1. Nb3Te4 in P63/m, #176: r2SCAN modulus of rigidity 39 GPa, Young's modulus of elasticity 97 GPa
2. Pt7Sb in Fm-3m, #225: r2SCAN K_0 239 GPa
3. InLa2Ni2 in Pbam, #55: r2SCAN+rVV10 mean atomic volume 22.5 A^3/atom
4. W2O5 in P2/m: r2SCAN mean atomic volume 12.9 A^3/atom
5. Zr3SiO in Cmcm, (131) surface: PBEsol surface energy γ 1.90 J/m^2
6. AlB2-type hafnium diboride in P6/mmm, #191: r2SCAN mean atomic volume 9.9 A^3/atom; vs observed: volume 9.90 Å³/atom (diffraction)
7. Ba3O4Sn in P21/c, #14: r2SCAN magnetization M 0.00 μB/atom
8. Bi7Ru16NbO48 in P-31m: r2SCAN maximum atomic magnetic moment μ_max 1.33 Bohr magnetons, magnetization 0.00 T, energy advantage of parallel spin alignment over the best alternative arrangement -65 meV per magnetic atom
9. HgIn4P4S in R3m, #160: r2SCAN+rVV10 K_0 69 GPa
10. Ba2O7Ta2 in Cmcm, #63: r2SCAN+rVV10 formation energy per atom -3.35 eV/atom
11. Hg24Zn7TaSe32 in I-42m: r2SCAN+rVV10 calculated energy band gap 0.00 eV
12. Gd2NiO4(110) slab in I4/mmm, #139: HSE06, as a correction to r2SCAN+U+rVV10 (remark: about 1.0 eV less on a face of like energy; the crystal distorts in a learned potential) ionization energy I from DFT-HSE06 5.57 eV, E_vac − E_CBM (HSE06, most stable face) 2.91 eV
13. CuPd5Se8 in C2/m, #12, slab: large: r2SCAN (remark: −4.06 eV on another face) difference in adsorption energy (H minus OOH) at the r2SCAN level -4.51 eV
14. Ni4B3 in Pnma, interstitial C: r2SCAN single-atom carbon binding energy in the host -2.86 eV, ΔV on adding one C atom 8.9 Å³, net cell magnetic moment change ΔM for one added C atom 0.00 Bohr magnetons
15. Hf3OZr in R-3, #148: r2SCAN formation energy per atom -1.19 eV/atom
16. BeW2 in I4/mcm, #140, nonmagnetic calculation: r2SCAN mean atomic volume 13.0 A^3/atom